| formula | symmetry | system | method | ΔE_f [eV atom⁻¹] | measured |
|---|---|---|---|---|---|
| WNiRu | Cmcm | - | r²SCAN | 0.07 | - |
| Bi2PdHfSe6 | P-3m1 | - | r2SCAN+rVV10 | -0.66 | - |
| Sr2CoPdO4 | I4/mmm | - | r2SCAN+U | -2.04 | - |
| Hf2TiN4 | Pnma | - | r²SCAN | -1.70 | - |
| YRh | Cmcm | - | r²SCAN | -0.81 | YRh (Pm-3m): formation enthalpy -152 kJ/mol, or -0.789 eV/atom |
| alpha-BeCl2 | Ibam | - | r²SCAN | -1.64 | formation enthalpy -117.1 kcal/mol, or -1.693 eV/atom (α', direct combustion of elements) |
| PtSeO3 | P21/m | - | r2SCAN+rVV10 | -0.62 | - |
| CaIn2Sb2 | R-3m | - | r2SCAN+rVV10 | -0.57 | - |
| Pt3GeSe5 | Cm | - | r2SCAN+rVV10 | -0.42 | - |
| BaAlSn3 | P3 | - | r²SCAN | -0.38 | - |
| ScCrTaO7 | P2_1 | - | r2SCAN+rVV10 | -2.77 | - |
| Be3SiS5 | P6_3mc | - | r²SCAN | -0.83 | - |
| MgAuScSiS4 | P3m1 | - | r2SCAN+rVV10 | -1.09 | - |
| CsBiMn4Te3 | Amm2 | - | r2SCAN+rVV10 | -0.58 | - |
| La2In3N5 | Pmn2_1 | - | r²SCAN | -0.67 | - |
| vanadium digermanide | P6_222 | - | r²SCAN | -0.13 | - |
| NbPdS3 | P2/m | - | r2SCAN+rVV10 | -0.87 | - |
| BaFeTe3 | P-1 | - | r²SCAN | -0.85 | - |
| Zn6O5 | P-1 | - | r²SCAN | -1.40 | - |
| V4CrRh | Pmma | - | r²SCAN | -0.22 | - |
| CuP3 | R3m | nonmagnetic calculation | r2SCAN+rVV10 | 0.10 | - |
| NaVWI6 | P4_2/m | - | r2SCAN+U+rVV10 | -0.61 | - |
| FeMoO3 | R-3 | - | r2SCAN+U | -1.81 | - |
| TaNbS | P4/nmm | - | r2SCAN+rVV10 | -0.79 | - |
| Fe9V3O16 | P1 | - | r2SCAN+U | -1.83 | - |
| RhO(OH) | P21/m | no spin | r2SCAN+rVV10 | -1.00 | - |
| NiSc3O6 | P-3m1 | - | r2SCAN+U | -2.95 | - |
| ScNbGa | P4/nmm | - | r²SCAN | -0.49 | - |
| KNbSe2 | P63/mmc | - | r²SCAN | -1.18 | - |
| MoAu5P4 | P-1 | - | r2SCAN+rVV10 | -0.16 | - |
| Sc2GaN3 | P-3m1 | - | r²SCAN | -1.49 | - |
| ordered Zr2.5Ti0.5N | Cmcm | - | r²SCAN | -1.03 | - |